Calculated properties

Compound & Space group & Case & Theory & Remark & Highest zone-center phonon frequency [cm-1] & observed \\
\hline
hexagonal Hf$_{4}$GeC$_{2}$S & No. 187 & - & PBEsol & without LO-TO splitting & 607 & - \\
tetragonal TaNO & No. 109 & biaxially strained by -4.5% in the (001) plane & r2SCAN & without LO-TO splitting & 821 & unstrained TaNO (P21/c): highest zone-centre phonon = 835 cm⁻¹ (powder, Raman at ambient conditions) \\
tetragonal lead diselenide & No. 140 & -1.5% [100] uniaxial strain & r2SCAN & without LO-TO splitting & 271 & - \\
CaAuAl & P-62m & - & PET-MAD-S 1.6 (machine-learned potential) & without LO-TO splitting & 270 & - \\
tetragonal AlAuI$_{4}$ & No. 82 & - & PET-OMAD-S+D3(BJ) (machine-learned potential) & without LO-TO splitting & 326 & - \\
orthorhombic BiNa$_{2}$Cs & No. 59 & -0.5% [010] uniaxial strain & r2SCAN & without LO-TO splitting & 183 & - \\
orthorhombic SrN$_{6}$ & No. 70 & pressure: 5 GPa & AM05 & without LO-TO splitting & 2182 & - \\
trigonal B$_{3}$PSb$_{2}$ & No. 156 & - & r2SCAN & without LO-TO splitting & 750 & - \\
tetragonal AlGaBeTe$_{4}$ & No. 82 & (001) plane strained biaxially by +1.6%, remaining dimensions unchanged & HSE06 & without LO-TO splitting & 440 & - \\
LaWN3 & P21/m & - & r2SCAN & without LO-TO splitting & 953 & - \\
trigonal CuAuCo & No. 156 & biaxially strained by +1% in the (11$\bar{2}$0) plane & EAM (force field) & without LO-TO splitting & 226 & - \\
rhombohedral NaGeCl$_{3}$ & No. 161 & (0001) plane strained biaxially by +2.25%, remaining dimensions unchanged & GAM & without LO-TO splitting & 282 & - \\
cubic ordered Mg$_{0.75}$Zn$_{0.25}$Te & No. 215 & biaxially strained by +3% in the (111) plane & r2SCAN & without LO-TO splitting & 265 & - \\
cubic Al$_{4}$N$_{3}$P & No. 215 & - & r2SCAN & without LO-TO splitting & 604 & - \\
cubic AgNb$_{6}$Ta & No. 200 & - & PBEsol & without LO-TO splitting & 253 & - \\
HgTe & P3221 & +2.4% shear strain between [11-20] and [0001] & HSE06 & without LO-TO splitting & 183 & HgTe (zinc blende, F-43m): highest zone-centre phonon = 116 cm⁻¹ (film, 1.5 K, resonant Raman scattering) \\
marcasite-type RuAs2 & Pnnm & +1% uniaxial strain along [001] & PBEsol & without LO-TO splitting & 305 & - \\
tetragonal Pd$_{2}$ZrSi$_{2}$ & No. 139 & - & PBEsol & without LO-TO splitting & 531 & - \\
tetragonal Rh$_{2}$ZrSr & No. 123 & - & PET-OMat-S (machine-learned potential) & without LO-TO splitting & 216 & - \\
trigonal CuLaS$_{2}$ & No. 156 & under +1.5% shear between [0001] and [1$\bar{1}$00] & r2SCAN & without LO-TO splitting & 321 & - \\
rhombohedral ordered Mg$_{0.5}$Cd$_{0.5}$Se & No. 160 & - & PBEsol & without LO-TO splitting & 277 & - \\
orthorhombic MnSr$_{2}$O$_{3}$ & No. 71 & -1% [010] uniaxial strain & rigid-ion Morse (force field) & doubtful: it relaxed to a cell whose proportions differ from the given one's by over 8%; without LO-TO splitting & 600 & - \\
rhombohedral SnKSb & No. 160 & - & PET-OMat-S+D3(BJ) (machine-learned potential) & without LO-TO splitting & 168 & - \\
tetragonal Zn$_{3}$BeSe$_{4}$ & No. 115 & - & PBEsol & without LO-TO splitting & 506 & - \\